MnCo2S4 (manganese cobalt sulfide) (P-1, no. 2) by SevenNet-0 (machine-learned potential) (remark: not the ground state) => bulk modulus 64 GPa
BaBi2S6 (barium bismuth sulfide) (P-31m, no. 162) by PBEsol => shear modulus (Hill average) 7.05 GPa, Young's modulus (Hill average) 19.80 GPa, elastic constant C11 59.87 GPa, elastic constant C12 45.60 GPa, elastic constant C13 24.40 GPa, elastic constant C33 32.77 GPa
Zr-Pd-Au compound ZrPd3Au2 (Cmmm, no. 65), biaxial ε_∥ = -2%, (001) plane by HSE06 => volume 16.2 Å³ per atom
Cr-Ni compound CrNi5 (Cmmm, no. 65) by SOGGA => formation energy 0.00 eV per atom
Cd3MgSeTe3 (R3m, no. 160), strained +2.4% in shear between [11-20] and [0001] by r2SCAN => energy relative to the unstrained cell 0.742 meV/atom, shear stress 0.300 GPa
Ga4PAs2Sb (I-4), -2% uniaxial strain along [110] by HSE06 => volume 23.4 Å³ per atom
Cd2NH (R-3m, no. 166) by rSCAN => density of states within about 0.2 eV of the Fermi level 0.184 states/eV per atom, mean Fermi velocity 2.907 10⁵ m/s
AlGaNP (R3m, no. 160), biaxial ε_∥ = -0.5%, (0001) plane by MACE-MPA-0 (machine-learned potential) => energy relative to the unstrained cell 0.444 meV/atom, mean in-plane stress, positive in tension -0.889 GPa
MoOBr2I2 (C2/m, no. 12) by r²SCAN+rVV10 => density of states within about 0.2 eV of the Fermi level 0.273 states/eV per atom
Heusler Co2MnSi (Fm-3m, no. 225), biaxial ε_∥ = +0.5%, (001) plane by HSE06 => density of states within about 0.2 eV of the Fermi level 0.234 states/eV per atom, spin polarisation near the Fermi level 48.67 %, largest spin moment on one atom 3.486 μB, energy relative to the unstrained cell 0.613 meV/atom, mean in-plane stress, positive in tension 1.705 GPa [measured: unstrained Co2MnSi (L21, Fm-3m): ordered moment = 3.6 μB (for Mn)]
Ba2SrInC (barium strontium indium carbide) (P4/mmm, no. 123), lattice parameters set to Ba2SrInO values by HSE06 => density of states within about 0.2 eV of the Fermi level 1.294 states/eV per atom
Ga5N4As (Imm2, no. 44) by optB88-vdW => density of states within about 0.2 eV of the Fermi level 0.062 states/eV per atom
ZnMnO3 (R-3) by AM05 => largest spin moment on one atom 2.752 μB
ZrNb2WP4 (Pmm2) by PBEsol => elastic Debye temperature 501.2 K
Y-Sc-Pt-Zn compound YScPt4Zn6 (Immm, no. 71) by r2SCAN => mean distance from Y to its 6 nearest neighbours 3.031 Å
Ni-Au-Pb compound Ni2AuPb (Fm-3m, no. 225) by BEEF-vdW => formation energy 0.14 eV per atom
Al2NP (Cm, no. 8), -3% [100] uniaxial strain, lateral dimensions fixed by r2SCAN => mean distance to the nearest neighbour 2.000 Å, shortest distance from P to its first shell of neighbours 2.278 Å, longest distance from P to its first shell of neighbours 2.338 Å
MgSc2Hf (P4/mmm) by PET-MAD-S 1.6 (machine-learned potential) => shear modulus (Hill average) 26.55 GPa, Young's modulus (Hill average) 68.44 GPa, elastic constant C11 105.7 GPa, elastic constant C12 11.40 GPa, elastic constant C13 44.08 GPa, elastic constant C33 75.87 GPa
SrGeF6 (R-3m, no. 166) by r2SCAN => volume 12.4 Å³ per atom
Co-Rh-Ni-Mg compound Co2RhNi3Mg6 (Immm, no. 71), biaxially strained by +2% in the (001) plane, cell otherwise fixed by PBEsol (remark: without LO-TO splitting) => highest zone-center phonon frequency 323 cm⁻¹
Sn2Si3Ge5 (R3m, no. 160), strained +1.5% in shear between [0001] and [1-100] by PET-OMAD-S (machine-learned potential) => energy relative to the unstrained cell 0.459 meV/atom, shear stress 0.391 GPa
Sr-Ti-Pt-In compound SrTiPt2In (I-4m2, no. 119) by r2SCAN => density of states within about 0.2 eV of the Fermi level 0.963 states/eV per atom
cubic Al3Ti by LAK => volume 15.6 Å³ per atom
BaSr2AlO (barium strontium aluminum oxide) (P4/mmm, no. 123) by r2SCAN => density of states within about 0.2 eV of the Fermi level 0.822 states/eV per atom, Drude plasma energy (mean over directions) 2.776 eV, Drude plasma energy (in the basal plane) 2.928 eV, Drude plasma energy (along c) 2.447 eV, resistivity times mean free path, ρλ (mean over directions) 22.62 10⁻¹⁶ Ω m², resistivity times mean free path, ρλ (in the basal plane) 20.16 10⁻¹⁶ Ω m²
Ta2O5 (Cmmm), +3.6% shear strain between [100] and [010] by LDA => calculated smallest direct gap 2.848 eV [measured: unstrained Ta2O5 (Amm2): band gap = 4.0 eV (powder, diffuse reflectance)]
Ac4N2S3 (C2/m, no. 12) by r2SCAN => hole mass (harmonic mean over directions) 1.285 m_e, shear modulus (Hill average) 28.38 GPa, Young's modulus (Hill average) 72.74 GPa, Poisson's ratio (Hill average) 0.282, longitudinal speed of sound in a polycrystal 3.721 km/s
La2Ge2Te (R-3m, no. 166) by HSE06 => calculated band gap 0.00 eV
Co2YSiAs (I4mm, no. 107) by r²SCAN+rVV10 => formation energy -0.80 eV per atom
Hf2SnSb3 (P-4m2) by PBEsol => lowest optical phonon at the zone centre (negative if imaginary) 65.86 cm⁻¹
ZrCu2Ni2Ga (Imm2), +0.5% biaxial strain in the (001) plane by PET-OMat-S (machine-learned potential) (remark: without LO-TO splitting) => highest zone-center phonon frequency 357 cm⁻¹
SnSrSSe (Pmm2, no. 25) by r2SCAN => formation energy -1.41 eV per atom
TaPt2Se4STe (Cm) by rVV10 => longitudinal speed of sound in a polycrystal 3.006 km/s, transverse speed of sound in a polycrystal 1.685 km/s, elastic Debye temperature 195.9 K